Simulation summary

[r2SCAN meta-GGA] MnRhNiZn (Pmmm, No. 47): formation energy = -0.36 eV per atom
[r2SCAN meta-GGA] In3GaTe3Se (Cm): formation energy = -0.37 eV per atom
[r2SCAN+rVV10] PtNi3Cu2 (P-3m1, No. 164): formation energy = -0.04 eV per atom
[MACE-MPA-0 (machine-learned potential)] ordered MnS0.5Te0.5 (I-42d, No. 122) (remark: not the ground state): formation energy = -0.32 eV per atom
[DFT (PBEsol)] PbBi3Fe3TiO12 (R3, No. 146) (remark: doubtful): formation energy = -1.51 eV per atom
[DFT (PBEsol)] fluorite-type silicon(IV) oxide: formation energy = -1.76 eV per atom; vs experiment: SiO2 (phase not stated): formation enthalpy -910.9 kJ/mol (298 K)
[DFT (PBEsol)] IrGa (P21/c): formation energy = -0.35 eV per atom; vs experiment: IrGa (Pm-3m): formation enthalpy -86.6 kJ/mol (298 K, direct synthesis calorimetry)
[DFT (PBEsol)] Ta5Mn4Rh (P4/mmm): formation energy = -0.28 eV per atom
[MACE-MPA-0 (machine-learned potential)] Hf5C4N (Immm, No. 71): formation energy = -1.23 eV per atom
[PET-OMAD-S (machine-learned potential)] TaMoAsBi (Imm2, No. 44) (remark: doubtful: it relaxed to a cell whose proportions differ from the given one's by over 8%): formation energy = 0.13 eV per atom
[mBEEF] MoWPt6Ge8 (R3, No. 146) (remark: doubtful: it includes the strain energy of another functional's geometry): formation energy = -0.22 eV per atom
[r2SCAN meta-GGA] cubic HfO2 (Fm-3m): formation energy = -3.85 eV per atom; vs experiment: HfO2 (monoclinic, P21/c): formation enthalpy -3.9547 eV/atom (298 K)
[DFT-LDA] Cs4CdZnPb2 (C2/m) (remark: doubtful: it includes the strain energy of another functional's geometry): formation energy = -0.16 eV per atom
[PET-OMat-S (machine-learned potential)] PbHg4Te5 (I-4m2, No. 119): formation energy = -0.16 eV per atom
[SevenNet-0 (machine-learned potential)] InAl4P2As3 (I-4m2): formation energy = -0.49 eV per atom
[SevenNet-l3i5 (machine-learned potential)] BaIrAlO6 (P-31c, No. 163): formation energy = -1.75 eV per atom
[DFT (PBEsol)] PtCoSn (C2/m, No. 12): formation energy = -0.13 eV per atom
[MACE-MPA-0 (machine-learned potential)] Rh3MnAs4 (Pm): formation energy = -0.43 eV per atom
[HSE06 hybrid DFT] AgAl5 (P4/mmm, No. 123) (remark: doubtful: it includes the strain energy of another functional's geometry): formation energy = 0.00 eV per atom
[rev-vdW-DF2] CaGe2P2 (R-3m, No. 166): formation energy = -0.49 eV per atom
[r2SCAN+rVV10] arsenic(II) sulfide (AsS) (P63mc, No. 186) (remark: doubtful: it includes the strain energy of another functional's geometry): formation energy = 0.41 eV per atom; vs experiment: AsS (realgar (α), P21/c): formation enthalpy -34.5 kJ/mol (298 K)
[PET-OMat-S (machine-learned potential)] Mn2FeGa (F-43m, No. 216): formation energy = -0.08 eV per atom
[WC] rubidium lead trichloride (RbPbCl3) (I4/mcm, No. 140): formation energy = -1.62 eV per atom
[r2SCAN+D3(BJ)] Ag2HgSnS2Se2 (Amm2, No. 38) (remark: doubtful: it includes the strain energy of another functional's geometry): formation energy = -0.30 eV per atom
[LAK] MoRh3Co2 (P-6m2) (remark: doubtful: it includes the strain energy of another functional's geometry): formation energy = -0.01 eV per atom
[HSE06 hybrid DFT] Ag3BiGa2Se6 (I-4): formation energy = -0.44 eV per atom
[r2SCAN meta-GGA] Mg2Hf4CN (P-3m1, No. 164): formation energy = -0.79 eV per atom
[WC] LaLiF4 (P4/mmm): formation energy = -3.63 eV per atom
[WC] Ca2AgSbS4 (Imma, No. 74), Imma-ordered, unlike-pair fraction 46% (remark: doubtful: it includes the strain energy of another functional's geometry): formation energy = -1.25 eV per atom
[DFT (PBEsol)] Na4NiO4 (C2/m, No. 12): formation energy = -1.17 eV per atom
[OFR2] Sn4P5N3 (R3, No. 146): formation energy = 0.11 eV per atom
[HSE06 hybrid DFT] Ta3NbW2Ag2 (Pmm2, No. 25): formation energy = 0.21 eV per atom